{"formula": "Mg2BaO3", "sg": "Immm", "case": "at a pressure of 12 GPa", "xc": "r²SCAN", "remark": "without LO-TO splitting", "highest zone-center phonon [cm-1]": 615}
{"formula": "BiLi4K2Sb", "sg": "Pmm2", "case": "-1.5% uniaxial strain parallel to [001]", "xc": "r²SCAN", "remark": "without LO-TO splitting", "highest zone-center phonon [cm-1]": 392}
{"formula": "ordered Ba0.5Sr0.5PtGa", "sg": "P-3m1", "xc": "MACE-MPA-0 (machine-learned potential)", "remark": "without LO-TO splitting", "highest zone-center phonon [cm-1]": 160}
{"formula": "ordered AuAlSe0.5Te1.5", "sg": "P3m1", "xc": "r2SCAN+rVV10", "remark": "doubtful: it relaxed to a cell whose proportions differ from the given one's by over 8%; without LO-TO splitting", "highest zone-center phonon [cm-1]": 387}
{"formula": "KScS2", "sg": "P-3m1", "xc": "HISS", "remark": "without LO-TO splitting", "highest zone-center phonon [cm-1]": 361}
{"formula": "CuCoY2C", "sg": "P4/mmm", "xc": "PET-OMat-S (machine-learned potential)", "remark": "without LO-TO splitting", "highest zone-center phonon [cm-1]": 805}
{"formula": "InScS3", "sg": "P21/m", "case": "-0.75% uniaxial strain parallel to [010]", "xc": "r2SCAN+D3(BJ)", "remark": "without LO-TO splitting", "highest zone-center phonon [cm-1]": 385}
{"formula": "BiIn2Au2Sb", "sg": "P-4m2", "case": "(001) biaxial strain, ε = +3%", "xc": "GGA-PBEsol", "remark": "without LO-TO splitting", "highest zone-center phonon [cm-1]": 132}
{"formula": "Sc2CH2", "sg": "P-3m1", "case": "(0001) biaxial strain, ε = -0.5%", "xc": "HSE", "remark": "without LO-TO splitting", "highest zone-center phonon [cm-1]": 1181}
{"formula": "Al3InSi2O10", "sg": "Pnn2", "case": "on the lattice of Al3GaSi2O10", "xc": "r²SCAN", "remark": "without LO-TO splitting", "highest zone-center phonon [cm-1]": 1088}
{"formula": "Ni3Ta", "sg": "Pm-3m", "xc": "r²SCAN", "remark": "without LO-TO splitting", "highest zone-center phonon [cm-1]": 243}
{"formula": "BiSb3Se2Te4", "sg": "R3m", "xc": "r2SCAN+D3(BJ)", "remark": "without LO-TO splitting", "highest zone-center phonon [cm-1]": 183}
{"formula": "A15 PtNb3", "sg": "Pm-3n", "xc": "GGA-PBEsol", "remark": "without LO-TO splitting", "highest zone-center phonon [cm-1]": 271}
{"formula": "ordered Ba0.5Ca0.5Se", "sg": "P63/mmc", "xc": "HSE12+SOC", "remark": "without LO-TO splitting", "highest zone-center phonon [cm-1]": 245}
{"formula": "Rh2IrV3", "sg": "C2/m", "xc": "PET-OMat-S (machine-learned potential)", "remark": "without LO-TO splitting", "highest zone-center phonon [cm-1]": 231}
{"formula": "3R beta-CuCNS", "sg": "R3m", "xc": "r²SCAN", "remark": "without LO-TO splitting", "highest zone-center phonon [cm-1]": 2230, "lab value": "highest zone-centre phonon 2173 cm⁻¹ (3-layer polytype, powder, Raman)"}
{"formula": "Ru2RhTa", "sg": "I-4m2", "xc": "GGA-PBEsol", "remark": "without LO-TO splitting", "highest zone-center phonon [cm-1]": 209}
{"formula": "tetragonal perovskite TiBaO3", "xc": "GGA-PBEsol", "remark": "without LO-TO splitting", "highest zone-center phonon [cm-1]": 519, "lab value": "highest zone-centre phonon 520 cm⁻¹ (tetragonal perovskite, powder, 300 K, Raman spectroscopy)"}
{"formula": "NiRuMo2", "sg": "Pmmm", "xc": "GGA-PBEsol", "remark": "without LO-TO splitting", "highest zone-center phonon [cm-1]": 245}
{"formula": "GaBr2I", "sg": "P-1", "case": "at a pressure of 8 GPa", "xc": "rVV10", "remark": "without LO-TO splitting", "highest zone-center phonon [cm-1]": 309}
{"formula": "CuAcSeO6", "sg": "P312", "case": "using the AcCuTeO6 cell parameters", "xc": "GGA-PBEsol", "remark": "without LO-TO splitting", "highest zone-center phonon [cm-1]": 648}
{"formula": "ordered NbMoS0.5Se3.5", "sg": "P3m1", "xc": "rVV10", "remark": "without LO-TO splitting", "highest zone-center phonon [cm-1]": 388}
{"formula": "antiperovskite SnCa3O", "case": "[111] axis strained by -4.5%, remaining dimensions unchanged", "xc": "r²SCAN", "remark": "without LO-TO splitting", "highest zone-center phonon [cm-1]": 332}
{"formula": "TaGe", "sg": "I41md", "case": "using the TaP cell parameters", "xc": "GGA-PBEsol", "remark": "without LO-TO splitting", "highest zone-center phonon [cm-1]": 320}